crystal & symmetry & case & method & remark & result & lab value \\
\hline
Ag₂AlGaS₄ & P3m1, No. 156 & 2 + 2 superlattice & HSE & - & electron band mass 0.42 m0 & - \\
MgGeSbAs & I2₁2₁2₁, No. 24 & 3 + 3 superlattice & r²SCAN & - & orientationally averaged effective hole mass (harmonic average) 0.161 m0 & - \\
wurtzite InP & P63mc & - & MACE-MPA-0+D3(BJ) (machine-learned potential) & - & compression modulus 68 GPa & InP (F-43m): bulk modulus = 71 GPa (from measured elastic constants) \\
GdScCu₄ & Pmma, No. 51 & 1 + 1 superlattice & GGA-PBEsol & - & density of states within about 0.4 eV of the Fermi energy 0.726 states/eV per atom; degree of spin polarisation around EF -6.82 %; GH 21.56 GPa; isotropic Young's modulus in the Voigt–Reuss–Hill (VRH) scheme 60.29 GPa; maximum atom-resolved spin moment 7.008 μB; νH 0.398 & - \\
Sr3MgSe2S2 & P4mm & 4 + 4 superlattice & DD-r2SCANH & - & computed band gap Eg 3.51 eV & - \\
Ba₂Sr₂Pt₂AuZn & P6̄m2, No. 187 & 2 + 2 superlattice & EV93 & - & density of states within about 0.4 eV of the Fermi energy 0.666 states/eV per atom & - \\
MoWAg2CuAl3 & Pm & 2 + 2 superlattice & OFR2 & doubtful: the average over energy may be far from the value at the Fermi level itself, and can even change the other way & density of states within about 0.4 eV of the Fermi energy 0.597 states/eV per atom & - \\
SrMgNi₂Si₂ & P3̄m1, No. 164 & - & GGA-PBEsol & - & E_f -0.52 eV per atom & - \\
Ti₆AlSn & P6̄m2, No. 187 & 1 + 1 superlattice & r2SCAN+SOC & - & density of states within about 0.4 eV of the Fermi energy 0.980 states/eV per atom & - \\
Nb₄Se₃S₃ & P1̄, No. 2 & 2 + 2 superlattice & HSE & doubtful: the cells may differ in a second way, such as a distortion that only some of them made, so their differences needn't come from the stated change & density of states within about 0.4 eV of the Fermi energy 0.271 states/eV per atom & - \\
Mg₂Cd₂CoCu₃ & P4/mmm, No. 123 & 2 + 2 superlattice & HSE & doubtful: differences from other cells or methods may come from unequal k-meshes, smearings or other settings & maximum atom-resolved spin moment 1.923 μB & - \\
Ca₂MoSeO₈ & I4̄, No. 82 & 1 + 1 superlattice & GGA-PBEsol & - & E_f -2.19 eV per atom & - \\
LuOBr & - & 2D sheet, two layers, turned 180°, Br over O & mBEEF & - & E_vac − E_CBM 3.19 eV & - \\
Sr₂LiAgIn₄Sn₂ & Aem2, No. 39 & 2 + 2 superlattice & GGA-PBEsol & - & density of states within about 0.4 eV of the Fermi energy 0.250 states/eV per atom & - \\
Ca4Co3Ir3Pb2 & R-3m & 1 + 1 superlattice & GGA-PBEsol & - & V/N 18.7 Å^3/atom & - \\
AgGaSeS & Pmm2, No. 25 & 3 + 3 superlattice & HSE & - & ρ 5.134 g/cm3; mean nearest-neighbour (NN) spacing 2.422 angstrom; a-axis length 3.844 angstrom; cell parameter along the b axis 3.885 angstrom; c lattice constant 18.75 angstrom; average nearest-neighbor distance around Se (CN = 4) 2.537 angstrom & - \\
Ba₂CaIn₂Sb₄ & C2/m, No. 12 & - & r²SCAN & - & a-axis length 17.13 angstrom; cell parameter along the b axis 4.750 angstrom; c lattice constant 8.083 angstrom; ρ 5.516 g/cm3; mean nearest-neighbour (NN) spacing 3.061 angstrom; angle between the a and c axes of the conventional cell 109.2 deg & - \\
Sc₂Se₃ & - & 2D sheet, two layers, parallel, Se over a deeper Se & mTASK & - & computed band gap Eg 2.57 eV & - \\
ReTe2 & P63/mmc & - & r2SCAN+rVV10 & - & ρ 9.223 g/cm3; mean nearest-neighbour (NN) spacing 2.690 angstrom; a-axis length 3.690 angstrom; c lattice constant 13.48 angstrom; average nearest-neighbor distance around Re (CN = 6) 2.690 angstrom & ReTe2 (orthorhombic, Pbca): density = 9.712 g/cm³ (X-ray density) \\
BaLa₂Co & R3m, No. 160 & - & WC & doubtful: it includes the strain energy of another functional's geometry & E_f 0.03 eV per atom & - \\
Ba₂ZnHgO₄ & P2₁/m, No. 11 & 2 + 2 superlattice & HSE & - & median optical excitation energy 8.722 eV & - \\
BaSrAt₄ & P3̄m1, No. 164 & 1 + 1 superlattice & HSE06+D3 & - & ρ 5.564 g/cm3; mean nearest-neighbour (NN) spacing 3.460 angstrom; a-axis length 5.005 angstrom; c lattice constant 14.65 angstrom; average nearest-neighbor distance around Sr (CN = 6) 3.410 angstrom; average nearest-neighbor distance around Ba (CN = 6) 3.510 angstrom & - \\
TaRu & P4/nmm, No. 129 & - & PET-MAD-S 1.6 (machine-learned potential) & - & V/N 15.9 Å^3/atom & TaRu (P4/mmm): volume = 15.37 Å³/atom (diffraction) \\
Sr₂SiGeO₆ & Pmma, No. 51 & 2 + 2 superlattice & SCAN & - & computed band gap Eg 1.58 eV & - \\